* aluminum diboride (P6/mmm), uniaxially strained by +2% along [11-20]: SevenNet-0 (machine-learned potential) energy difference ΔE with respect to the unstrained lattice 3.279 meV per atom, σ (uniaxial, tension positive) 6.272 GPa
* NaFeBi2O6 (R3): r2SCAN mean atomic volume 13 Å³ per atom
* La3Hg2Sn4 (C2/m): r2SCAN+rVV10 ΔH_f -0.8 eV/atom
* B2 plutonium monotelluride: HSE06 (remark: doubtful) arithmetic mean of the Voigt and Reuss shear moduli 10.99 GPa, aggregate Young's modulus Y (VRH) 29.99 GPa, elastic constant C11 42.50 GPa, elastic constant C12 34.16 GPa, elastic constant C44 20.53 GPa, isotropic Poisson ratio (VRH) 0.365
* CaAl2As2 (R-3m), +1.8% shear strain between [1-100] and [11-20]: LDA energy difference ΔE with respect to the unstrained lattice 1.156 meV per atom, τ_shear 0.920 GPa
* Ba4Sn2SO7 (C2/m): PBEsol theoretical bandgap 2.0 eV
* ε1-copper germanide, uniaxially strained by +2% along [100]: r2SCAN maximum distance from Cu to its first-shell neighbors 2.648 Å, mean lateral strain ε_lat -0.647 %
* In3Al2N2As3 (R3m), (0001) in-plane biaxial strain of -1.2%: r2SCAN a 3.826 Å, c 48.04 Å, theoretical density 5.327 g/cm³, ⟨d_NN⟩ 2.248 Å, smallest first-neighbour distance of indium 2.158 Å, maximum distance from In to its first-shell neighbors 2.583 Å
* gamma-trilithium phosphate, (010) in-plane biaxial strain of +1%: r2SCAN mean atomic volume 10 Å³ per atom [experiment: unstrained Li3PO4 (Pnma): volume = 9.83 Å³/atom (diffraction)]
* Mg4HgPbSe4Te2 (Cm), (010) in-plane biaxial strain of -3%: SCAN+rVV10 theoretical bandgap 1.3 eV
* D1a MoNi4, uniaxially strained by +0.75% along [110]: r2SCAN mean atomic volume 11 Å³ per atom [experiment: unstrained MoNi4 (I4/m): volume = 11.66 Å³/atom (diffraction)]
* ZrTa2Fe3 (P4/mmm), ferromagnetic order: r2SCAN magnetic moment 0.4 μB per atom
* Ba2SrCdTe4 (P2/m): PET-OMat-S (machine-learned potential) bulk modulus B 30 GPa
* Hg3PI3 (Pm): r2SCAN bulk modulus B 18 GPa
* rock-salt TiC (Fm-3m), +0.5% uniaxial strain along [110]: PBEsol mean atomic volume 10 Å³ per atom [experiment: unstrained TiC (Fm-3m): volume = 10.13 Å³/atom (diffraction)]
* SnGe4S3Te2 (I4mm): SevenNet-0 (machine-learned potential) ΔH_f -0.2 eV/atom
* HfPd2In (P4/mmm), -1.5% uniaxial strain along [100]: PBEsol mean density of states in a window of roughly ±0.2 eV centred on E_F 0.501 states/eV per atom, mean carrier speed at the Fermi energy 4.217 10⁵ m/s, energy difference ΔE with respect to the unstrained lattice 1.120 meV per atom, σ (uniaxial, tension positive) -1.139 GPa
* HfCr3Al2C2 (P3m1): PBEsol elastic constant C33 318.2 GPa, elastic constant C44 138.7 GPa, isotropic Poisson ratio (VRH) 0.214, aggregate compressional wave velocity V_P 7.002 km s⁻¹, v_t (polycrystal) 4.224 km s⁻¹, Debye temperature derived from elastic moduli 606.2 K
* V2Ni7 (C2/m), at the lattice parameters of Ta2Ni7: LDA mean density of states in a window of roughly ±0.2 eV centred on E_F 1.127 states/eV per atom
* CrNi6Al (P4/mmm): MACE-MPA-0 (machine-learned potential) elastic constant C44 129.2 GPa, isotropic Poisson ratio (VRH) 0.273, aggregate compressional wave velocity V_P 6.279 km s⁻¹, v_t (polycrystal) 3.510 km s⁻¹, Debye temperature derived from elastic moduli 519.9 K
* LuNb2Al4 (I4/mmm): HSE06 theoretical bandgap 0.0 eV
* TiSTe (P3m1), (0001) in-plane biaxial strain of +1.2%: r2SCAN+D3(BJ) mean density of states in a window of roughly ±0.2 eV centred on E_F 0.375 states/eV per atom, energy difference ΔE with respect to the unstrained lattice 2.389 meV per atom, average in-plane stress (tensile positive) 1.554 GPa
* ZrNb3Se8 (R-3m), (0001) in-plane biaxial strain of +1.2%: r2SCAN+rVV10 mean atomic volume 24 Å³ per atom
* ZnTiO3 (Pnma): PBEsol theoretical bandgap 2.2 eV [experiment: ZnTiO3 (R-3): band gap = 3.1 eV]